First-principles data

In3Ga5Se8 [Cm], sheet, 1 layer by PBE+D3 (remark: doubtful: it includes the strain energy of another functional's geometry) -> heat of formation -0.53 eV/atom
Ta5Ge3 [I4/mcm], As substituting for Ge (10-fold site), 16.7% As by LAK -> electronic density of states near the Fermi level (within about 0.4 eV) 0.393 states/eV per atom
AuRb₃O₂ [R3̄c, No. 167], neutral antisite Rb on the Au sublattice (Rb_Au), 24-atom cell, chemical potentials of the pure elements by DFT (PBE) -> ΔE_f 1.37 eV
TiSe₂, substitutional Sb impurity at the Ti site (Sb_Ti) in a sheet, biaxial strain ε_∥ = +3%, Sb doping level 8.33% by WC -> workfunction 5.47 eV
ordered Mg₀.₇₅Zn₀.₂₅O [P6̄m2, No. 187], neutral Zn self-interstitial (Znᵢ), supercell of 32 atoms by DFT (PBE) -> calculated maximum gap around the Fermi energy 1.589 eV, calculated HOMO-LUMO gap 1.589 eV
Ti₃SrBa₂O₉ [P3̄m1, No. 164] by TPSS -> calculated band-gap energy 1.93 eV
Sr2GaSbO6 [I4/m], (100) surface, 8.3 Å film by r²SCAN+D3(BJ) (remark: doubtful: it includes the strain energy of another functional's geometry) -> surface energy per unit area 1.60 J/m^2
Pb₃Sn₂Si₃ [P3m1, No. 156] by DFT (PBE) -> heat of formation 0.38 eV/atom
Ca₂NI [R3̄m, No. 166], (112̄0) face, film thickness 3.8 Å by DFT-LDA -> surface energy per unit area 0.54 J/m^2
Cs2PdI2Br4 [I4/mmm] by rev-vdW-DF2 -> atomic volume 35.7 A^3/atom; vs observed: volume = 36.38 Å³/atom (diffraction)
La2PN [P4/mmm] by DFT (PBEsol) (remark: doubtful: it includes the strain energy of another functional's geometry) -> enthalpy of mixing ΔH_mix from the Fm3̄m end members LaN and LaP 281.2 meV/atom
chalcopyrite CdGeP₂ [I4̄2d, No. 122] by r2SCAN meta-GGA -> a 5.761 Å, length of lattice vector c 10.83 Å; vs observed: a = 5.741, c = 10.775 Å (chalcopyrite, 298 K)
GeSi5 [Imm2] by DFT-LDA -> calculated band-gap energy 0.46 eV
rutile CrO2 [P42/mnm], (001) surface, 5.8 Å film by WC -> ionisation energy 6.10 eV
TiOCl [Pmmn, No. 59] by MACE-MPA-0 (machine-learned potential) (remark: doubtful: it includes the strain energy of another functional's geometry) -> heat of formation -2.42 eV/atom; vs observed: formation enthalpy = -180 kcal/mol (298 K)
TiTa₃C₄ [Pm3̄m, No. 221], substitutional Cl impurity at the C site (Cl_C) (next to 6 Ta), 1-in-16 replacement by DFT (PBEsol) -> electronic density of states near the Fermi level (within about 0.4 eV) 0.302 states/eV per atom
L21 AlMn₂V, (110) face, film thickness 4.1 Å by DFT (PBE) (remark: doubtful) -> average nearest-neighbor distance 2.404 Å, slab thickness between the outermost nuclei 2.746 Å, shortest interatomic distance d_min 2.360 Å
half-Heusler PtMnSb, (110) face, film thickness 8.8 Å by BLYP -> magnetic moment per atom 1.33 Bohr magnetons per atom
CdNaO₂ [R3̄m, No. 166] by DFT (PBEsol) -> a 3.292 Å, length of lattice vector c 16.41 Å
Ti₂CN [P1̄, No. 2], neutral Ti vacancy (V_Ti) (next to 3 C and 3 N), 32-atom cell, chemical potentials of the pure elements by PET-OMAD-S (machine-learned potential) -> ΔE_f 6.15 eV
BiSbSTe₂ [R3m, No. 160] by optB88-vdW -> reciprocal of the direction-averaged inverse hole effective mass 0.149 m_0
LiNa₃H₈O₄Cl₄ [C2/m, No. 12] by DFT (PBE) -> bulk modulus B_0 21 GPa
Ti₂ZrHfO₈ [Pm, No. 6] by MACE-MPA-0 (machine-learned potential) -> heat of formation -3.34 eV/atom
ReMo₃S₈ [Pmm2, No. 25] by r²SCAN+D3(BJ)-ATM -> electronic density of states near the Fermi level (within about 0.4 eV) 0.235 states/eV per atom